Calculations on rhombohedral V₂O₃ (under biaxial strain of -2.4% in the (10-10) plane) with GGA-PBEsol (remark: doubtful) yield an E_strained − E_unstrained of 13.51 meV atom⁻¹ and an average of the two in-plane principal stresses (tension taken as positive) of -9.045 GPa. With GGA-PBEsol, we obtain for hexagonal VB₂ a cell volume per atom of 8 Å3/atom. When it is measured, the volume is 7.93 Å³/atom (295 K, diffraction). Calculations on Au₃YB₂ in P6/mmm, No. 191 with PET-OMat-S (machine-learned potential) yield a G_VRH of 52.54 GPa, a polycrystalline Young's modulus (Hill) of 141.2 GPa, an elastic constant C11 of 210.3 GPa, an elastic constant C12 of 127.8 GPa, an elastic constant C13 of 104.3 GPa and an elastic constant C33 of 269.1 GPa. Calculations on CoAgSeS in Cm, No. 8 with r²SCAN+rVV10 yield a cell volume per atom of 18 Å3/atom. Calculations on Ti6PdSn2 in P-62m with GGA-PBEsol yield an elastic constant C33 of 154.7 GPa, an elastic constant C44 of 76.99 GPa, a Poisson's ratio (Voigt–Reuss–Hill average) of 0.317, a vL (polycrystal) of 5.506 km s⁻¹, a speed of sound (shear waves, polycrystal) of 2.849 km s⁻¹ and a θD from elastic constants of 365.1 K. Calculations on LaCuP in I41md (on the lattice of LaRhP) with HSE06 hybrid DFT yield a computed electronic band gap of 0.0 eV. Calculations on Zr₃NbC₄ in Pmmm, No. 47 with r2SCAN meta-GGA yield a λ of 0.507 and an electronic MFP λe (T = 300 K) of 6.886 nm. Calculations on Hf2Cr3Pt in R-3m with HSE06 hybrid DFT yield a heat of formation of 0.2 eV atom⁻¹. With r2SCAN meta-GGA, we obtain for KI₂ in C2/m, No. 12 (remark: without LO-TO splitting) a highest-frequency Γ mode without LO–TO splitting of 168 cm⁻¹. With PET-OMat-S (machine-learned potential), we obtain for HgMg₂O₃ in P4/nmm, No. 129 (remark: doubtful: the cell is unstable against strain in DFT) an elastic constant C11 of 222.7 GPa, an elastic constant C12 of 65.59 GPa, an elastic constant C13 of 36.73 GPa, an elastic constant C33 of 50.90 GPa and an elastic constant C44 of -36.03 GPa. With GGA-PBEsol, we obtain for Al₂Ag₂SSe₃ in C2, No. 5 (uniaxial strain ∥ [100]: +2.4%) (remark: without LO-TO splitting) a highest-frequency Γ mode without LO–TO splitting of 402 cm⁻¹. Calculations on Sn₂YN₃ in P-3m1, No. 164 with r²SCAN+SOC yield a heat of formation of -0.2 eV atom⁻¹. Calculations on Y₄Si₃Ge in Cm, No. 8 with MS1 yield a cell volume per atom of 22 Å3/atom. Calculations on Ba4TeO3 in Pm-3m with GGA-PBEsol yield a direction-averaged hole mass mh (harmonic mean) of 0.442 mₑ, a G_VRH of 28.76 GPa, a polycrystalline Young's modulus (Hill) of 72.27 GPa, a Γ-point frequency of the computational cell's topmost phonon branch of 222.1 cm⁻¹, a Poisson's ratio (Voigt–Reuss–Hill average) of 0.256 and a vL (polycrystal) of 4.026 km s⁻¹. With GGA-PBEsol, we obtain for ZrV5Ga2N2 in Amm2 a density of states N(E) averaged over approximately EF ± 0.4 eV of 0.790 states/eV per atom, a G_VRH of 86.60 GPa, a polycrystalline Young's modulus (Hill) of 224.1 GPa, a Γ-point frequency of the computational cell's topmost phonon branch of 631.2 cm⁻¹, an energy relative to the composition-weighted average of Zr₃GaN and V₃GaN in their Cmcm forms of 49.30 meV atom⁻¹ and a Poisson's ratio (Voigt–Reuss–Hill average) of 0.294. With MACE-MPA-0+D3(BJ) (machine-learned potential), we obtain for K5AuO2S in P4/mmm a cell volume per atom of 27 Å3/atom. Calculations on FeSi-type AlPd with r2SCAN meta-GGA yield a lattice constant a of 4.864 Å, a crystal density of 7.698 g/cm³ and an avg. NN distance rNN of 2.555 Å. Experiment gives it a = 4.867 Å (FeSi type (B20), high-temperature phase). Experiment gives AlPd (rhombohedral, R-3) a density of 7.75 g/cm³ (298 K, X-ray density, X-ray diffraction). Calculations on AlIn₄Sb₃P₂ in Cm, No. 8 (under biaxial strain of +1% in the (001) plane) with optB86b-vdW yield a cell volume per atom of 30 Å3/atom. With GGA-PBEsol, we obtain for Sn₂Ti₂Te₃SSe₄ in P1, No. 1 (+1.2% shear, axes [010] and [001]) an E_strained − E_unstrained of 0.128 meV atom⁻¹ and a σ_shear of 0.114 GPa. With GGA-PBEsol, we obtain for NiMnTaTi in F-43m, No. 216 (under biaxial strain of +0.5% in the (001) plane) (remark: without LO-TO splitting) a highest-frequency Γ mode without LO–TO splitting of 261 cm⁻¹. With PET-OMat-S (machine-learned potential), we obtain for GaAgMgTe₃ in Cm, No. 8 a cell volume per atom of 33 Å3/atom. With GGA-PBEsol, we obtain for LaAu2GeSi in I4mm a softest optical mode frequency at q = 0 (negative if unstable) of 44.99 cm⁻¹. With DFT-LDA, we obtain for ZrP₂O₆F₂ in P-3m1, No. 164 (ε_biax = +3% in the (0001) plane, all other strains zero) an E_strained − E_unstrained of 16.32 meV atom⁻¹ and an average of the two in-plane principal stresses (tension taken as positive) of 6.381 GPa. Calculations on LaCu2In3 in P6/mmm with DFT-LDA yield a density of states N(E) averaged over approximately EF ± 0.2 eV of 0.350 states/eV per atom.